Calculated properties

DFT (LDA) gives Nb₃Ir (No. 223) a DOS within ~0.4 eV of EF of 0.770 states/eV per atom.

rigid-ion Morse (force field) gives normal spinel MgAl₂O₄ (under uniaxial strain of -3% in the [111] direction) a ΔE vs. the undeformed cell of 8.040 meV per atom and a σ (uniaxial, tension positive) of -9.011 GPa.

PET-OMAD-S (machine-learned potential) predicts that ScTiSnN (No. 164) has a modulus of rigidity (Hill average) of 70.98 GPa, a VRH Young's modulus of 178.0 GPa, an elastic stiffness coefficient c11 of 207.9 GPa, an elastic stiffness coefficient c12 of 77.77 GPa, an elastic stiffness coefficient c13 of 73.65 GPa and an elastic stiffness coefficient c33 of 217.6 GPa.

DFT (PBEsol) predicts that Nb₂Se₃ (No. 11) (same cell size and shape as Sb₂Se₃) has a DOS within ~0.2 eV of EF of 0.723 states/eV per atom.

r2SCAN+D3(BJ) predicts that ZrSeHCl (R3m) has a lattice constant a of 3.542 Å, a cell length c of 19.82 Å, a density of 4.781 g/cm³, an average nearest-neighbour interatomic distance of 2.361 Å and a mean Se–neighbor distance (6 nearest neighbors) of 2.705 Å.

MACE-MPA-0 (machine-learned potential) predicts that Y₂HfO₃ (No. 139) has a bulk modulus K of 173 GPa.

DFT (r2SCAN) predicts that ScGe₂NbO₈ (No. 82) has a V/N of 10.0 Å3/atom.

hybrid DFT (HSE06) gives Sr2P2O2S3 (C2/m) a mean distance between the P site and its first-shell neighbors of 1.563 Å.

DFT (r2SCAN) gives CaCdC₂N₄ (No. 166) (superlattice with a 2 + 2 repeat) an average κL at 300 K of 5.206 W/(m K), a lattice thermal conductivity perpendicular to the c axis at 300 K of 5.653 W/(m K), a lattice contribution to the c-axis thermal conductivity at 300 K of 4.311 W/(m K) and a directionally averaged lattice thermal conductivity at 300 K without isotope scattering of 5.235 W/(m K).

DFT (r2SCAN) gives NiAuSn₄ (No. 123) a DOS within ~0.2 eV of EF of 0.377 states/eV per atom, an intraband plasma frequency ωp (isotropic average) of 6.607 eV, an unscreened plasma energy in the basal plane of 6.657 eV, a bare c-axis plasma frequency ωp,c of 6.505 eV, an orientation-averaged ρλ product of 11.18 10⁻¹⁶ Ω m² and a basal-plane ρλ of 11.05 10⁻¹⁶ Ω m².

DFT (LDA) predicts that BeZnTeSe (No. 9) has a formation enthalpy of -0.53 eV/atom.

HSE06+D3(BJ) predicts that ZrTe₂S₆ (No. 12) (-3% (001) biaxial strain) (remark: without LO-TO splitting) has a highest phonon wavenumber at q = 0 (without LO–TO splitting) of 337 cm-1.

MACE-MPA-0 (machine-learned potential) predicts that Be2CdSe3 (Cc) has a formation enthalpy of -0.69 eV/atom.

DFT (PBEsol) predicts that Sb₃O₄Br (No. 123) has a V/N of 16.2 Å3/atom.

hybrid DFT (HSE06) predicts that InGaAl4N6 (Cm) has a theoretical bandgap of 3.63 eV.

PBEsol+D3(BJ) predicts that Cd₃SbBr₂Cl (No. 6) has a theoretical bandgap of 0.48 eV.

HSE03 gives MgGeP2 (P-4m2) (-1% uniaxial strain along [100]) a theoretical bandgap of 0.79 eV. When unstrained MgGeP2 (sphalerite, F-43m) is measured, the band gap is 2.0 eV.

hybrid DFT (HSE06) predicts that RuIn₃ (No. 136) (-1.2% (110) biaxial strain) has a theoretical Eg^dir of 1.006 eV.

DFT (r2SCAN) gives Cd7Sn3 (C2/m) a DOS within ~0.2 eV of EF of 0.348 states/eV per atom.

WC gives GaO (No. 71) a theoretical Eg^dir of 1.725 eV.

hybrid DFT (HSE06) predicts that AgScO2 (P63/mmc) has a theoretical bandgap of 3.61 eV. When AgScO2 (R-3m) is measured, the optical gap is 3.8 eV (powder, diffuse reflectance).

DFT (PBEsol) gives CaPbHf₂O₆ (No. 44) (+2% (100) biaxial strain) a ΔE vs. the undeformed cell of 10.39 meV per atom and a mean in-plane stress (negative in compression) of 6.096 GPa.

DFT (PBEsol) gives Na₂GeBr₄ (No. 65) (remark: doubtful) a direction-averaged hole mass mh (harmonic mean) of 1.892 m_0.

DFT (PBEsol) gives SrSnV₂O₈ (No. 164) (-4.5% biaxial (112̄0) strain at constant perpendicular cell length) a ΔE vs. the undeformed cell of 35.57 meV per atom and a mean in-plane stress (negative in compression) of -9.095 GPa.

MACE-MPA-0 (machine-learned potential) predicts that IrB₂ (No. 59) (remark: doubtful: it relaxed to a cell whose proportions differ from the given one's by over 8%) has a V/N of 9.4 Å3/atom.

DFT (r2SCAN) gives perovskite KTaO₃ (under uniaxial strain of -2.4% in the [001] direction) a V/N of 12.5 Å3/atom. Experiment gives unstrained KTaO3 (Pm-3m) a volume of 12.69 Å³/atom (298 K, diffraction).

r2SCAN+D3(BJ) predicts that HfTa₂N (No. 129) has a formation enthalpy of -0.94 eV/atom.

DFT (PBEsol) gives CdB (No. 166) a V/N of 13.3 Å3/atom.

r2SCAN+D3(BJ)-ATM gives CaMg2H6 (P4/mmm) (+1.6% biaxial strain in the (110) plane) a ΔE vs. the undeformed cell of 2.027 meV per atom and a mean in-plane stress (negative in compression) of 1.717 GPa.

DFT (LDA) predicts that HfZrTiS₆ (No. 149) has a formation enthalpy of -1.60 eV/atom.

DFT (PBEsol) predicts that Li2BeSiTe4 (I-4) (at 6 GPa) has a theoretical bandgap of 1.02 eV.

optB88-vdW predicts that ZrSnS3Te (P3m1) has a lowest q = 0 optical phonon frequency ν_opt (minus sign if imaginary) of 22.71 cm-1.